Computed values

## TiSrP2O8 (C2/m)
MACE-MPA-0 (machine-learned potential) results
V/N: 13.6 Å3/atom
expt.: TiSrP2O8 (C2/c): volume 12.90 Å³/atom (293 K, diffraction)

## Ag2SnPbBr6 (Cm), +2% biaxial strain in the (001) plane
BLYP results
calculated lowest direct band-gap energy E_dir: 2.555 eV

## La3YBi4 (Cmmm), +6.75% shear strain between [100] and [001]
r2SCAN results
calculated band gap: 0.00 eV

## ordered CsSr0.5Ca0.5IBr2 (I4/mmm)
optB88-vdW+U+SOC results
calculated lowest direct band-gap energy E_dir: 3.742 eV

## rutile-type ZrO2 (P4_2/mnm)
HSE06 results
frequency of the lowest Γ-point optical mode (negative values denote imaginary frequencies): 128.8 cm-1

## Sn2PtS4Se2 (C2/m)
HSE06+D3(BJ) results
V/N: 21.4 Å3/atom

## Y3O (P6_322), in the unit cell of Sc3O
r2SCAN results
remark: doubtful
phonon-induced electrical resistivity parallel to the basal plane at 300 K: 144.7 μΩ·cm
c-axis electron-phonon resistivity at 300 K: 50.35 μΩ·cm
EPC constant λ: 1.046
electron mean free path (EMFP) at 300 K: 1.347 nm

## LiBaInSb2 (I-4m2)
LDA results
V/N: 28.0 Å3/atom

## CdAs2O6 (P-31m), in the unit cell of MgAs2O6
GW (G₀W₀@r²SCAN) results
calculated lowest direct band-gap energy E_dir: 5.983 eV

## ZnMg3RbPAs2 (Pmm2)
mBEEF results
calculated lowest direct band-gap energy E_dir: 1.552 eV

## Mo2WS2Se4 (Cm), uniaxial strain ∥ [010]: +1.2%
r²SCAN+D3(BJ) results
V/N: 19.8 Å3/atom

## ordered K0.5Li0.5InSe2 (I-4)
PBEsol results
E_form: -0.79 eV atom⁻¹